[r2SCAN0] SiO2 (Ama2): mean atomic volume = 15.1 Å³ per atom; vs measured: SiO2 (P3221): volume = 12.56 Å³/atom (diffraction)
[r2SCAN] rhombohedral HgMo6Se6S2 (R-3): heat of formation = -0.60 eV per atom
[r2SCAN+U] monoclinic Sr4Fe2O7 (C2/m): calculated band gap = 1.66 eV
[r2SCAN+rVV10] cubic RbK3Cl4 (Im-3m): mean atomic volume = 26.9 Å³ per atom
[PBE] double perovskite NaLa2IrO6: crystallographic density D_x = 7.13 g/cc, decomposition energy (negative if stable) = -28 meV per atom, cohesive energy per atom = 5.83 eV per atom, DOS at the Fermi level = 0.54 per eV per atom
[r2SCAN] tetragonal Ca2MnRuGe2 (P4/nmm): highest magnetic moment on any atom = 3.94 Bohr magnetons, magnetization = 0.00 T, abs(P(E_F)) = 0.0 %, magnetic energy difference ΔE = E_other − E_FM (lowest-energy other order) = -317 meV per magnetic atom
[r2SCAN+rVV10] monoclinic Rb5Au3S4 (C2): magnetic moment = 0.00 μB/atom
[HSEsol] trigonal PbBr2 (P-3m1): heat of formation = -0.96 eV per atom; vs measured: PbBr2 (Pnma): formation enthalpy = -278.7 kJ/mol (standard enthalpy quoted from a thermochemical table)
[PBEsol+DMFT on the frontier bands at 600 K, paramagnetic] tetragonal RbTiF4 (P4/mmm), kelvin: 600: PM-phase bandgap E_g with the frontier bands treated in DMFT = 6.8 eV, persistent local magnetic moment along one axis in the paramagnetic state (frontier-band DMFT) = 1 Bohr magnetons, instantaneous on-site magnetic moment along a single axis from dynamical mean-field theory applied to the frontier bands = 1 Bohr magnetons
[r2SCAN] orthorhombic LiIn2SbO6 (Pmn21): mean atomic volume = 12.2 Å³ per atom
[r2SCAN] CoMnSi2N4 (C2): heat of formation = -0.88 eV per atom
[PBEsol] monoclinic As (P2/m): magnetic moment = 0.00 μB/atom
[r2SCAN] M-YTaO4 (C2/c): calculated band gap = 4.62 eV; vs measured: optical gap = 5.0 eV (single crystal, absorption edge from Tauc plots of polarized transmittance)
[r2SCAN] rhombohedral Fe5AlSi2 (R-3m): magnetic moment = 0.00 μB/atom
[r2SCAN+U+rVV10] monoclinic TlMoCl3 (P21/m): calculated smallest valence-to-conduction band separation at the same k-point = 2.42 eV
[r2SCAN+U fit to orders, Monte Carlo] trigonal KCoFe3O7 (P3): Néel temperature from energy mapping = 1202 K